[PET-OMat-S (machine-learned potential)] LaAgBi2 (No. 129): E_form = -0.6 eV per atom
[GGA-PBEsol] Fr2NaScBr2Cl4 (No. 139): E_form = -2.0 eV per atom
[HSE] Ta3Mo2 (No. 139) (remark: doubtful: it includes the strain energy of another functional's geometry): E_form = -0.2 eV per atom
[r2SCAN+D3(BJ)] potassium hexafluoropalladate(IV) (K2PdF6) (No. 164): E_form = -2.4 eV per atom; vs observed: formation enthalpy -2040 kJ/mol (at 298 K, by solution calorimetry)
[r2SCAN+SOC] LaAgGa2 (No. 166) (remark: doubtful: it includes the strain energy of another functional's geometry): E_form = -0.5 eV per atom
[GGA-PBEsol] Sc2GaAl2N5 (No. 166): E_form = -1.3 eV per atom
[GGA-PBEsol] Sr2CaAu (No. 38): E_form = -0.4 eV per atom
[r²SCAN] LaNiBN (No. 129): E_form = -1.1 eV per atom
[GGA-PBEsol] GeSn4C (No. 8): E_form = 0.4 eV per atom
[r2SCAN+D3(BJ)] WMoS2Se2 (No. 187): E_form = -0.9 eV per atom
[vdW-DF2] RhCu2 (No. 139): E_form = 0.0 eV per atom
[PET-OMat-S (machine-learned potential)] ZrTi2Pt3Si3 (No. 156): E_form = -1.0 eV per atom
[GGA-PBEsol] Ge5S2Se2Te (No. 160): E_form = -0.2 eV per atom
[r²SCAN] In6TeS12 (No. 148) (remark: doubtful: it relaxed to a cell whose proportions differ from the given one's by over 8%): E_form = -0.5 eV per atom
[LAK] Ti6GaO (R-3): E_form = -0.9 eV per atom
[vdW-DF-cx] Sr2PbSe3 (No. 164): E_form = -1.7 eV per atom
[optB88-vdW] LaAuZn2Sn (No. 44) (remark: doubtful: it includes the strain energy of another functional's geometry): E_form = -0.5 eV per atom
[DFT-LDA] LiIrS2 (No. 164): E_form = -0.9 eV per atom
[AM05] In4As2PSb (No. 82): E_form = -0.2 eV per atom
[GGA-PBEsol] AuAg (Pmma): E_form = -0.1 eV per atom; vs observed: Ag0.5Au0.5 (alloy, Fm-3m): formation enthalpy -0.95 kcal/mol (solid solution)
[r²SCAN] BaSrCdCl6 (No. 44): E_form = -2.3 eV per atom
[TM] Ca3ZnAl3In2 (No. 189) (remark: doubtful: it includes the strain energy of another functional's geometry): E_form = -0.3 eV per atom
[GGA-PBEsol] NiPd5GeSi2 (No. 38): E_form = -0.7 eV per atom
[mBEEF] Hg6S2Se3Te (P3m1) (remark: doubtful: it includes the strain energy of another functional's geometry): E_form = -0.2 eV per atom